According to PBE+D3(BJ), monoclinic ordered TaWS2.5Se1.5 (No. 8) (biaxial ε_∥ = +3%, (100) plane) has a density of states within about 0.4 eV of the Fermi level of 0.393 states/eV per atom, an energy relative to the unstrained cell of 24.83 meV/atom and a mean in-plane stress, positive in tension of 6.825 GPa. According to DFT-PBE, monoclinic SnCSi (No. 8) has a formation energy of 0.4 eV per atom. According to DFT-r2SCAN, ZrNbN2 (Fd-3m) has a formation energy of -1.6 eV per atom. Experiment gives TiPd3 (Pm-3m) a = 3.82 Å (diffraction). According to DFT-PBE, L12 TiPd3 has a density of 10.09 g/cm³, a mean distance to the nearest neighbour of 2.774 Å, a lattice constant a of 3.923 Å and a mean distance from the Ti site to its 12 nearest neighbours of 2.774 Å. According to DFT-PBE, monoclinic Zr4CoNi3Si4 (No. 6) has a volume of 15 Å³ per atom. At the DFT-PBE level, trigonal ordered In0.25Al0.75N (No. 156) shows a formation energy of -0.9 eV per atom. When GeSe (Pnma) is measured, the density is 5.6 g/cm³. At the rev-vdW-DF2 level, hexagonal germanium monoselenide (GeSe) (No. 194) (remark: doubtful) shows a density of 5.485 g/cm³. At the DFT-PBE level, orthorhombic Ba2SrTi3O9 (No. 65) (at p = 5 GPa) (remark: doubtful) shows a hole mass (harmonic mean over directions) of 1.112 m_e. As measured, Bi (R-3m) has a Young's modulus of 31.7 GPa (298 K). As measured, Bi (rhombohedral, R-3m) has a shear modulus of 12.411 GPa. At the TPSS level, simple cubic elemental bismuth (No. 221) shows a density of states at the Fermi level of 0.567 states/eV per atom, a mean Fermi velocity of 16.81 10⁵ m/s, a shear modulus (Hill average) of 16.86 GPa, a Young's modulus (Hill average) of 45.46 GPa, an elastic constant C11 of 132.4 GPa and an elastic constant C12 of 8.73 GPa. At the DFT (LDA) level, Ba2HfRuO6 (P4/mmm) (-0.8% biaxial strain in the (001) plane) (remark: not the ground state) shows a net magnetic moment of 0.0 μB per atom. According to DFT-PBEsol, orthorhombic ordered Hf0.5Zr0.5Se2 (No. 59) has a volume of 23 Å³ per atom. According to DFT-r2SCAN, Ni8Ge3Si (Pmm2) (-0.75% uniaxial strain along [010]) has a lattice constant a of 3.962 Å, a lattice constant b of 4.973 Å, a lattice constant c of 6.855 Å, a density of 8.796 g/cm³, a mean distance to the nearest neighbour of 2.339 Å and a shortest distance from Ge to its first shell of neighbours of 2.278 Å. According to r2SCAN+rVV10, hexagonal WPdGe (No. 189) (remark: doubtful: it includes the strain energy of another functional's geometry) has a formation energy of 0.1 eV per atom. According to PBEsol+U, trigonal Mg3Zn2CdSe6 (No. 157) has a hole mass (harmonic mean over directions) of 0.340 m_e, a shear modulus (Hill average) of 17.58 GPa, a Young's modulus (Hill average) of 47.51 GPa, an elastic constant C11 of 78.63 GPa and an elastic constant C12 of 43.60 GPa. According to PET-MAD-S 1.6+D3(BJ) (machine-learned potential), tetragonal ordered InP0.5As0.5 (No. 115) (+2.4% equibiaxial strain in (001), other strain components zero) (remark: without LO-TO splitting) has a highest zone-center phonon frequency of 280 cm⁻¹. According to r2SCAN+rVV10, trigonal AuSbBiCl (No. 156) (remark: doubtful) has a density of states within about 0.2 eV of the Fermi level of 0.316 states/eV per atom.